DFT results

| crystal | space group | system | method | remark | result | lab value |
|---|---|---|---|---|---|---|
| ordered Sn0.25Ge0.125Si0.625 | Pm | (100) biaxial strain, ε = +3% | LDA | - | energy difference ΔE with respect to the unstrained lattice 19.32 meV atom⁻¹; average in-plane normal stress (+ tensile, − compressive) 4.285 GPa | - |
| SnO | - | sheet, +1.6% uniaxial strain in its plane, at right angles to a shortest lattice vector | RPBE | - | valence band maximum below the vacuum level 5.17 eV | - |
| Pb2LaPS6 | C2/m | - | GGA-PBE | - | ⟨d⟩ from the La site to its 6 NNs 2.837 Å | - |
| Zn6SSe5 | R3 | - | PBE0 | - | calculated band gap 3.31 eV | - |
| W2MoSi6 | C222 | - | WC | - | cell volume per atom 13.4 A^3/atom | - |
| ZnSnN2 | P-6m2 | - | LDA | - | D(E) averaged from about 0.2 eV below to about 0.2 eV above EF 0.238 states/eV per atom | - |
| ordered GaP0.4As0.4Sb0.2 | R3m | (0001) biaxial strain, ε∥ = +3%, ε⊥ = 0 | PET-OMAD-S (machine-learned potential) | - | energy difference ΔE with respect to the unstrained lattice 18.66 meV atom⁻¹; average in-plane normal stress (+ tensile, − compressive) 4.074 GPa | - |
| LuScSi2O7 | C2 | - | GGA-PBEsol | - | hole effective mass (harmonic mean over directions) 3.045 m_e | - |
| SrKCO3F | P-6m2 | ε_[0001] = +0.75%, uniaxial | GGA-PBEsol | - | lattice parameter a 5.232 Å; unit-cell parameter c 4.730 Å; volumetric mass density 3.047 g/cm³; average nearest-neighbor distance 1.835 Å; d_min(O–first shell) 1.298 Å; longest O bond length in the first coordination shell 1.298 Å | unstrained SrKCO3F (P-6m2): a = 5.26, c = 4.696 Å |
| Ge5Si7 | P3m1 | (10-10) biaxial strain, ε = -1.5% | PET-OMat-S (machine-learned potential) | - | cell volume per atom 21.2 A^3/atom | - |
| Sb2Te3 | - | 2D sheet | GGA-PBE | - | calculated band gap 0.67 eV | - |
| ordered Hf0.5Zr0.5B | P4/mmm | - | r²SCAN | - | D(E) averaged from about 0.2 eV below to about 0.2 eV above EF 0.539 states/eV per atom; mean Fermi velocity ⟨vF⟩ 6.866 10⁵ m/s | - |
| TiTaN2 | Imm2 | - | PW91 | - | lowest ω_opt(Γ) (< 0 if imaginary) 219.4 1/cm | - |
| Ta2S3Se | P3m1 | - | PBE+D3(BJ) | - | cell volume per atom 19.1 A^3/atom | - |
| Pb2SbVO6 | Amm2 | (100) biaxial strain, ε = +0.75% | GGA-PBE | - | lattice parameter a 7.635 Å; unit-cell edge length b 6.283 Å; unit-cell parameter c 8.185 Å; volumetric mass density 5.777 g/cm³; average nearest-neighbor distance 1.938 Å; d_min(V–first shell) 1.699 Å | - |
| Ga2SrLi2 | I4/mmm | (001) biaxial strain, ε = +1% | GGA-PBE | without LO-TO splitting | highest phonon wavenumber at q = 0 (without LO–TO splitting) 344 1/cm | - |